tetragonal Cs2TaNbO6 (P4/mmm, tetragonal) was studied in RPBE, where its atomic volume equals 14.5 Å3/atom.

Within GFN1-xTB (tight binding), orthorhombic SnPb3Se4 (Cmmm, orthorhombic) ((001)-plane biaxial strain: +0.75%) is found to have an atomic volume of 25.2 Å3/atom.

Within PBE, In3Al2P5 (R3m) (+2.4% biaxial strain in the (0001) plane) is found to have an atomic volume of 24.9 Å3/atom.

anatase-type ZrO2 ((110)-plane biaxial strain: -3%) was studied in PET-MAD-S 1.6+D3(BJ) (machine-learned potential), where its atomic volume equals 14.0 Å3/atom. Experimentally, unstrained ZrO2 (P21/c) has a volume of 11.72 Å³/atom (diffraction).

tetragonal Ruddlesden-Popper Sr3Hf2O7 (I4/mmm) (at 2.5 GPa) was studied in PET-MAD-S 1.6 (machine-learned potential), where its atomic volume equals 14.4 Å3/atom.

orthorhombic K2Mn2F7 (Imma, orthorhombic) was studied in PBE+U, where its atomic volume equals 15.8 Å3/atom.

Within RPBE, rhombohedral MgZn3GeO6 (R3m, rhombohedral) is found to have an atomic volume of 12.0 Å3/atom.

tetragonal TaVS5 (I4mm, tetragonal) (P = 3 GPa) was studied in PET-OMat-S (machine-learned potential), where its atomic volume equals 30.1 Å3/atom.